According to SevenNet-l3i5 (machine-learned potential), tetragonal Hf2N3Ru in I4/mmm has an elastic constant C44 of 24.46 GPa and a Poisson's ratio (Hill average) of 0.408.

According to DFT (PBEsol), tetragonal Hg8SeTe7 in P-42m has an elastic constant C44 of 20.53 GPa, a Poisson's ratio (Hill average) of 0.354, a longitudinal speed of sound in a polycrystal of 2.789 km/s, a transverse speed of sound in a polycrystal of 1.325 km/s and an elastic Debye temperature of 137.3 K.

At the MACE-MPA-0+D3(BJ) (machine-learned potential) level, CsZnP in P-6m2 shows an elastic constant C44 of 17.96 GPa, a Poisson's ratio (Hill average) of 0.222, a longitudinal speed of sound in a polycrystal of 3.764 km/s, a transverse speed of sound in a polycrystal of 2.251 km/s and an elastic Debye temperature of 243.6 K.

According to PET-OMAD-S (machine-learned potential), tetragonal Ba2OTe in P4/nmm has an elastic constant C44 of 11.08 GPa, a Poisson's ratio (Hill average) of 0.308, a longitudinal speed of sound in a polycrystal of 3.295 km/s, a transverse speed of sound in a polycrystal of 1.734 km/s and an elastic Debye temperature of 183.3 K. In the lab, it shows a Debye temperature of 158 K (calorimetric, T^3 term of heat capacity).

At the MACE-MPA-0 (machine-learned potential) level, tetragonal HfTi3Zn4 in P4/mmm shows an elastic constant C44 of 97.55 GPa and a Poisson's ratio (Hill average) of 0.300.

At the SevenNet-0 (machine-learned potential) level, Sc2CuO4 in P4/ncc (remark: not the ground state) shows an elastic constant C44 of 60.92 GPa, a Poisson's ratio (Hill average) of 0.293, a longitudinal speed of sound in a polycrystal of 7.027 km/s, a transverse speed of sound in a polycrystal of 3.802 km/s and an elastic Debye temperature of 562.7 K.

At the PET-MAD-S 1.6 (machine-learned potential) level, ZrNbAlC in P-6m2 shows an elastic constant C44 of 117.5 GPa, a Poisson's ratio (Hill average) of 0.212, a longitudinal speed of sound in a polycrystal of 6.870 km/s, a transverse speed of sound in a polycrystal of 4.154 km/s and an elastic Debye temperature of 544.6 K.

At the PET-MAD-S 1.6 (machine-learned potential) level, tetragonal Cu2P4Sr in I4/mmm shows an elastic constant C44 of 36.89 GPa, a Poisson's ratio (Hill average) of 0.290, a longitudinal speed of sound in a polycrystal of 5.574 km/s, a transverse speed of sound in a polycrystal of 3.032 km/s and an elastic Debye temperature of 381.5 K.

At the PET-OMAD-S+D3(BJ) (machine-learned potential) level, rhombohedral As2In7Sb5 in R3m shows an elastic constant C44 of 18.38 GPa, a Poisson's ratio (Hill average) of 0.311, a Vickers hardness (empirical estimate) of 3.159 GPa, a longitudinal speed of sound in a polycrystal of 3.605 km/s, a transverse speed of sound in a polycrystal of 1.889 km/s and an elastic Debye temperature of 198.9 K.

At the MACE-MPA-0 (machine-learned potential) level, tetragonal Al3Co4Si in P4/mmm shows an elastic constant C44 of 138.6 GPa, a Poisson's ratio (Hill average) of 0.273, a longitudinal speed of sound in a polycrystal of 7.381 km/s, a transverse speed of sound in a polycrystal of 4.125 km/s and an elastic Debye temperature of 609.8 K.

At the PET-OMAD-S+D3(BJ) (machine-learned potential) level, tetragonal CIn2S in P-4m2 shows an elastic constant C44 of 35.33 GPa, a Poisson's ratio (Hill average) of 0.323, a longitudinal speed of sound in a polycrystal of 4.819 km/s, a transverse speed of sound in a polycrystal of 2.464 km/s and an elastic Debye temperature of 302.7 K.

At the PET-OMat-S (machine-learned potential) level, trigonal Al3InN2P2 in P3m1 shows an elastic constant C44 of 41.70 GPa, a Poisson's ratio (Hill average) of 0.294, a Vickers hardness (empirical estimate) of 6.890 GPa, a longitudinal speed of sound in a polycrystal of 6.566 km/s, a transverse speed of sound in a polycrystal of 3.545 km/s and an elastic Debye temperature of 464.3 K.